DFT results

## L12 TiPt3 [Pm-3m], -1.2% biaxial strain in the (001) plane
DFT (LDA) results
DOS within ~0.2 eV of EF: 0.407 states/eV per atom
average Fermi velocity: 2.649 10⁵ m/s

## Co4F3Li3O4 [I4/mmm, tetragonal]
DFT-PBE results
net magnetization: 0.8 Bohr magnetons per atom

## Lu2AgTl [Fm-3m], at 3 GPa
DFT (r2SCAN) results
remark: doubtful: the pseudopotential, basis or grid may have caused an error
minimum optical phonon frequency ω_min at the Γ point (imaginary modes negative): 71.73 cm⁻¹

## C7Sn [P-43m, cubic], on the lattice of GeC7
LAK results
average electron effective mass: 0.43 m_e

## WSe2, sheet
DFT (r2SCAN) results
ionization potential (IP): 5.3 eV

## BrPTi [P3m1, trigonal]
MACE-MPA-0+D3(BJ) (machine-learned potential) results
minimum optical phonon frequency ω_min at the Γ point (imaginary modes negative): 115.9 cm⁻¹

## O2SnZn [P4mm, tetragonal]
PBE+D3(BJ) results
static εr: 13

## As2Ga2InP [P3m1, trigonal], +2% uniaxial strain along [11-20]
DFT-PBE results
minimum optical phonon frequency ω_min at the Γ point (imaginary modes negative): 45.42 cm⁻¹

## SnSiO4 [Pmmm], at 10 GPa
PBE+D3(BJ) results
V/N: 10 A^3/atom

## ordered MgSn0.5Si0.5N2 [I-4, tetragonal]
PET-OMat-S+D3(BJ) (machine-learned potential) results
Hill shear modulus: 76.28 GPa
VRH Young's modulus: 195.5 GPa
elastic stiffness constant C11: 227.9 GPa
elastic stiffness constant C12: 100.7 GPa
elastic stiffness constant C13: 126.6 GPa
elastic stiffness constant C33: 180.5 GPa

## Ga2InP3 [Imm2, orthorhombic], at 2 GPa
DFT-PBEsol results
longest Ga bond length in the first coordination shell: 2.354 Å
relative volume change: -2.389 %

## hexagonal ILi
HSE06@PBE results
calculated direct gap Eg,dir: 5.355 eV
expt.: ILi (P63mc): optical gap = 6.12 eV (film, exciton spectrum)